Calculated properties

orthorhombic Ti3VSi4 in No. 47, -1.2% uniaxial deformation along [100] by DFT (PBEsol) => electronic DOS in a window of about ±0.2 eV centered on the Fermi energy 0.602 states/eV per atom, σ (uniaxial, tension positive) -1.913 GPa
HfTaS2Se2, sheet by PW91 => electronic DOS in a window of about ±0.2 eV centered on the Fermi energy 0.353 states/eV per atom
tetragonal VMoZn6 in No. 123 by DFT (PBEsol) => electronic DOS in a window of about ±0.2 eV centered on the Fermi energy 0.306 states/eV per atom
cubic Li2IrGa in No. 216 by DFT (PBE) => electronic DOS in a window of about ±0.2 eV centered on the Fermi energy 0.290 states/eV per atom, Fermi-surface average of vF 8.270 10⁵ m/s
monoclinic FeTi2P2Cl2 in No. 8 by DFT (PBEsol) (remark: doubtful: the average over energy may be far from the value at the Fermi level itself, and can even change the other way) => electronic DOS in a window of about ±0.2 eV centered on the Fermi energy 0.699 states/eV per atom
hexagonal SbVAs2F2 in No. 187, -1.5% isotropic strain within the (0001) plane by DFT-LDA => electronic DOS in a window of about ±0.2 eV centered on the Fermi energy 0.346 states/eV per atom
orthorhombic LiHfZr2 in No. 25, -0.75% uniaxial deformation along [001] by DFT (PBEsol) => electronic DOS in a window of about ±0.2 eV centered on the Fermi energy 1.238 states/eV per atom, Fermi-surface average of vF 2.413 10⁵ m/s, ΔE vs. the undeformed cell 0.250 meV/atom, σ (uniaxial, tension positive) -0.410 GPa
monoclinic TiPt3Si3Ge in No. 6 by vdW-DF-cx => electronic DOS in a window of about ±0.2 eV centered on the Fermi energy 0.561 states/eV per atom
AuBi3 in P4/mmm, at 1 GPa by DFT (PBEsol) => electronic DOS in a window of about ±0.2 eV centered on the Fermi energy 0.466 states/eV per atom, Fermi-surface average of vF 10.94 10⁵ m/s
delta-tungsten mononitride in No. 187, -1.5% isotropic strain within the (0001) plane by AM05 => electronic DOS in a window of about ±0.2 eV centered on the Fermi energy 0.489 states/eV per atom, Fermi-surface average of vF 7.446 10⁵ m/s, ΔE vs. the undeformed cell 9.975 meV/atom, mean biaxial stress (tension positive) -10.39 GPa
MoRu3 in P63/mmc, -1.5% biaxial strain in the (0001) plane by r2SCAN meta-GGA => electronic DOS in a window of about ±0.2 eV centered on the Fermi energy 0.882 states/eV per atom, mean biaxial stress (tension positive) -10.71 GPa
tetragonal Pb2SbTaO6 in No. 123, lattice fixed to that of Ba2SbTaO6 by SCAN => electronic DOS in a window of about ±0.2 eV centered on the Fermi energy 0.177 states/eV per atom
cubic TiZn3 in No. 221, lattice fixed to that of VZn3 by WC => electronic DOS in a window of about ±0.2 eV centered on the Fermi energy 0.713 states/eV per atom, Fermi-surface average of vF 3.789 10⁵ m/s, shear modulus (VRH average) 68.49 GPa, modulus of elasticity (Hill average) 180.5 GPa, C11 205.1 GPa, C12 145.1 GPa
tetragonal Ba2ZrRuO6 in No. 123 by DFT (PBE) => electronic DOS in a window of about ±0.2 eV centered on the Fermi energy 0.274 states/eV per atom, spin polarization around the Fermi energy -44.65 %
tetragonal TiCoCuAl in No. 99 by vdW-DF-cx => electronic DOS in a window of about ±0.2 eV centered on the Fermi energy 0.684 states/eV per atom, Fermi-surface average of vF 3.077 10⁵ m/s
orthorhombic CdCoO2 in No. 26 by DFT (PBE) => electronic DOS in a window of about ±0.2 eV centered on the Fermi energy 0.276 states/eV per atom, spin polarization around the Fermi energy -82.40 %, maximum spin magnetic moment on a single atom 2.681 Bohr magnetons
L12 PdCu3 by WC+SOC => electronic DOS in a window of about ±0.2 eV centered on the Fermi energy 0.381 states/eV per atom
Zr2MoN3 in Immm by DFT (PBEsol) => electronic DOS in a window of about ±0.2 eV centered on the Fermi energy 0.425 states/eV per atom
trigonal SrAl2Si2 in No. 164, at 1.5 gigapascals by r2SCAN meta-GGA => electronic DOS in a window of about ±0.2 eV centered on the Fermi energy 0.092 states/eV per atom, Tm 1300 K [measured: SrAl2Si2 (P-3m1) at ambient pressure: melting point 1293 K (thermal analysis)]
tetragonal Pt2CuIn in No. 123, +1% uniaxial deformation along [100] by PW91 => electronic DOS in a window of about ±0.2 eV centered on the Fermi energy 0.268 states/eV per atom
C11b niobium disilicide by DFT (PBEsol) => electronic DOS in a window of about ±0.2 eV centered on the Fermi energy 0.315 states/eV per atom, Fermi-surface average of vF 6.755 10⁵ m/s
monoclinic HfTi3N4 in No. 12, +4.5% isotropic strain within the (001) plane by LDA (VWN) => electronic DOS in a window of about ±0.2 eV centered on the Fermi energy 0.473 states/eV per atom
hexagonal titanium monosulphide in No. 194 by DFT (PBEsol) => electronic DOS in a window of about ±0.2 eV centered on the Fermi energy 0.569 states/eV per atom, Fermi-surface average of vF 2.795 10⁵ m/s
VPb2 in P6222 by optB86b-vdW => electronic DOS in a window of about ±0.2 eV centered on the Fermi energy 0.761 states/eV per atom, spin polarization around the Fermi energy 13.09 %, maximum spin magnetic moment on a single atom 1.168 Bohr magnetons
Zr5Al2C3 in R-3m by DFT (PBE) => electronic DOS in a window of about ±0.2 eV centered on the Fermi energy 0.305 states/eV per atom
CoPd5Br2, sheet, lattice fixed to that of CoPd5I2 by DFT (PBE) => electronic DOS in a window of about ±0.2 eV centered on the Fermi energy 1.255 states/eV per atom, spin polarization around the Fermi energy -57.66 %, maximum spin magnetic moment on a single atom 2.341 Bohr magnetons
TaNb4C5 in C2/m by r2SCAN meta-GGA => electronic DOS in a window of about ±0.2 eV centered on the Fermi energy 0.335 states/eV per atom
orthorhombic Ag2Ta2P3Cl3 in No. 38 by revPBE => electronic DOS in a window of about ±0.2 eV centered on the Fermi energy 0.488 states/eV per atom
MoVP2I2 in P-6m2 by r2SCAN meta-GGA => electronic DOS in a window of about ±0.2 eV centered on the Fermi energy 0.417 states/eV per atom, spin polarization around the Fermi energy 97.34 %, maximum spin magnetic moment on a single atom 1.678 Bohr magnetons
Sn2VSe6, sheet, +1.5% biaxial strain in its plane by DFT-LDA => electronic DOS in a window of about ±0.2 eV centered on the Fermi energy 0.513 states/eV per atom, spin polarization around the Fermi energy 53.45 %, maximum spin magnetic moment on a single atom 0.869 Bohr magnetons
hexagonal TaFeGe in No. 189 by DFT (PBEsol) => electronic DOS in a window of about ±0.2 eV centered on the Fermi energy 0.776 states/eV per atom, spin polarization around the Fermi energy -1.70 %, maximum spin magnetic moment on a single atom 0.059 Bohr magnetons
MnCo3Ni in R3m by DFT (PBEsol) => electronic DOS in a window of about ±0.2 eV centered on the Fermi energy 1.327 states/eV per atom, spin polarization around the Fermi energy -24.20 %, maximum spin magnetic moment on a single atom 1.561 Bohr magnetons